First-principles data

AlAg (P-3m1), 2 + 2 superlattice by DFT-HSE06 -> average volume per atom 17.0 Å³ per atom [measured: AlAg (R-3m): volume 17.18 Å³/atom (diffraction)]
Hf4Ir3Rh3 (Cmmm), 1 + 1 superlattice by DFT-PBEsol -> average volume per atom 16.4 Å³ per atom
tetragonal Y4CdPdAg2 (P4/nmm), m/n superlattice, m = 2, n = 2 by PET-OMAD-S (machine-learned potential) -> average volume per atom 22.8 Å³ per atom
Ba2HFI2 (P21/m), 2 + 2 superlattice by DFT-PBEsol -> average volume per atom 27.5 Å³ per atom
NbCd3 (Pm-3m) by DFT (LDA) -> average volume per atom 18.5 Å³ per atom [measured: volume 18.72 Å³/atom (diffraction)]
monoclinic Rb2K2ZnCdPbSn (Cm), m/n superlattice, m = 1, n = 1 by DFT-HSE06 -> average volume per atom 40.2 Å³ per atom
monoclinic SrAgBiSe3 (P21/m) by DFT-HSE06 -> average volume per atom 27.5 Å³ per atom
tetragonal Ti2Pt2CuPdAu2 (P-4m2), m/n superlattice, m = 1, n = 1 by EAM (force field) -> average volume per atom 15.7 Å³ per atom
CaZnP (C2/m) by DFT-r2SCAN -> average volume per atom 21.1 Å³ per atom
orthorhombic Sc6AsPS4 (Pmmm), m/n superlattice, m = 1, n = 1 by DFT-PBEsol -> average volume per atom 17.8 Å³ per atom
NaInSe2 (R-3m) by DFT-r2SCAN -> average volume per atom 24.0 Å³ per atom [measured: volume 23.79 Å³/atom (diffraction)]
orthorhombic RhPt2AlGa (Cmmm), m/n superlattice, m = 2, n = 2 by DFT-PBEsol -> average volume per atom 14.4 Å³ per atom